In the lab, unstrained ZrGeO4 (I41/a) shows a volume of 10.41 Å³/atom (diffraction). At the PBEsol level, orthorhombic ZrGeO₄ (#65) (uniaxial strain ∥ [100]: -2.25%) shows a volume of 11.0 Å³/atom.
At the MACE-MPA-0 (machine-learned potential) level, tetragonal Sn₈CoMn₃ (#89) shows a volume of 20.0 Å³/atom.
At the HSE06 level, rhombohedral CaAg₄Sb₂ (#166) shows a volume of 22.6 Å³/atom.
At the r2SCAN+rVV10 level, SrVAsO6 (P312) shows a volume of 12.5 Å³/atom.
In the lab, TaPt3 (Pmmn) shows a volume of 15.39 Å³/atom (diffraction). According to PBEsol, TaPt3 (Fmmm) has a volume of 15.4 Å³/atom.
According to revTPSS, tetragonal BeBa₂N₂ (#139) (uniaxial strain ∥ [100]: -0.75%) has a volume of 20.3 Å³/atom.
According to r2SCAN+D3(BJ), trigonal H₂AsPZrO₆ (#143) has a volume of 12.8 Å³/atom.
According to LDA, trigonal Cd₂SrF₆ (#162) has a volume of 15.6 Å³/atom.
At the PBEsol level, monoclinic Cu₂Te₂S (#12) (-3% (001) biaxial strain) shows a volume of 21.4 Å³/atom.
As measured, PtS (P42/mmc) has a volume of 18.36 Å³/atom (diffraction). At the GFN1-xTB (tight binding) level, cooperite (PtS) (remark: doubtful: it relaxed to a cell whose proportions differ from the given one's by over 8%) shows a volume of 18.6 Å³/atom.
According to r²SCAN, cubic AlCoIrTi (#216) has a volume of 13.4 Å³/atom.
When MgCl2 (R-3m) is measured, the volume is 21.88 Å³/atom (diffraction). According to r2SCAN+D3(BJ), alpha-MgCl₂ has a volume of 22.1 Å³/atom.